Within DFT (r2SCAN), TaNbIr10 (C2/m) is found to have an average volume per atom of 14.7 A^3/atom. Within r²SCAN+D3(BJ), Ga5Al3Se5S3 (P3m1) (+1.5% uniaxial strain along [1-100]) is found to have an average volume per atom of 23.6 A^3/atom. Sc2FeCo3 (R-3m) (-1.6% biaxial strain in the (0001) plane) was studied in DFT-PBEsol, where its average volume per atom equals 12.8 A^3/atom. When HgS (P3221) is measured, the volume is 23.55 Å³/atom (diffraction). Within vdW-DF3-opt1, cinnabar (HgS) (P3221) is found to have an average volume per atom of 23.6 A^3/atom. Within vdW-DF2, AgLi2IrH6 (P-3m1) (-1% biaxial strain in the (0001) plane) is found to have an average volume per atom of 11.5 A^3/atom. PdNiPtSi2 (Pmc2_1, orthorhombic) was studied in DFT-PBEsol, where its average volume per atom equals 13.1 A^3/atom. Within AM05, LiOsI6 (R-3m, rhombohedral) (external pressure of 1 GPa) (remark: doubtful) is found to have an average volume per atom of 40.2 A^3/atom. Within DFT (r2SCAN), ordered In1.5Al0.5O3 (R3, rhombohedral) (external pressure of 9 GPa) is found to have an average volume per atom of 11.1 A^3/atom. Within EAM (force field), ZrCo2Al (Pm-3m, cubic) is found to have an average volume per atom of 14.9 A^3/atom. Within DFT (LDA), SiCl4 (I-43m, cubic) (external pressure of 1 GPa) is found to have an average volume per atom of 26.5 A^3/atom. Within SevenNet-0 (machine-learned potential), Al3Cu4 (I4/mmm, tetragonal) (uniaxial strain ε = -0.5% along [001]) is found to have an average volume per atom of 13.1 A^3/atom. WZnGa2 (I-4m2, tetragonal) was studied in SevenNet-0 (machine-learned potential), where its average volume per atom equals 14.7 A^3/atom. In the lab, unstrained NaAlSe2 (C2/c) shows a volume of 24.88 Å³/atom (diffraction). Within DFT (r2SCAN), NaAlSe2 (I-42d, tetragonal) (uniaxial strain ε = +0.8% along [110]) is found to have an average volume per atom of 26.2 A^3/atom. Within DFT-PBEsol, Ge5Si2 (R3m) (at 1.5 GPa) is found to have an average volume per atom of 21.5 A^3/atom. TiV4Mo (Cmmm, orthorhombic) was studied in hybrid DFT (HSE06), where its average volume per atom equals 14.0 A^3/atom. Within r²SCAN+rVV10, Ag2RuBr6 (R-3, rhombohedral) is found to have an average volume per atom of 26.1 A^3/atom.